Calculated properties

Sn₇S₂Se₂Te₃ (space group C2/m, #12) | TASK | theoretical smallest direct gap 0.183 eV
SnAu (space group P6/mmm, #191) | r2SCAN meta-GGA | volume 24.3 Å³ per atom; vs experiment: SnAu (P63/mmc): volume = 22.35 Å³/atom (diffraction)
PdSrBr₆ (space group R-3, #148) | HSE06 hybrid DFT | elastic constant C33 37.70 GPa | elastic constant C44 11.25 GPa | Poisson's ratio (Hill average) 0.317 | longitudinal speed of sound in a polycrystal 2.621 km/s | transverse speed of sound in a polycrystal 1.358 km/s | elastic Debye temperature 143.7 K
IrRu₅ (space group P4/mmm, #123) | PBEsol+DMFT | largest lasting moment of a d shell in the paramagnet 0.125 μB | largest instantaneous moment of a d shell 1.591 μB | mass enhancement of the quasiparticles 1.186
SnMgLi₂Te₄ (space group I-4, #82) | DFT (PBEsol) (remark: without LO-TO splitting) | highest zone-center phonon 332 cm⁻¹
RbInI4O12 (space group C2), -0.5% biaxial strain in the (001) plane | r2SCAN meta-GGA | theoretical smallest direct gap 3.643 eV
LuB₂C₂ (space group P4/mbm, #127) | DFT (PBEsol) | volume 9.5 Å³ per atom; vs experiment: volume = 9.76 Å³/atom (diffraction)
SnFe₃ (space group P6₃/mmc, #194) | PBEsol+DMFT | largest lasting moment of a d shell in the paramagnet 1.647 μB | largest instantaneous moment of a d shell 2.248 μB | mass enhancement of the quasiparticles 4.316
HfSe (space group P6₃/mmc, #194), at the lattice parameters of TiSe | HSEsol | theoretical band gap 0.00 eV
AlAgBaF₆ (space group P312, #149), pressurized to 1.5 GPa | r2SCAN meta-GGA | change in volume -2.635 %
SnCeBa₂O₆ (space group Fm-3m, #225) | HSE06 hybrid DFT | theoretical smallest direct gap 4.449 eV
ordered Ge₀.₅Si₃.₅C (space group Imm2, #44), pressurized to 1.5 GPa | HSE12s | theoretical band gap 0.00 eV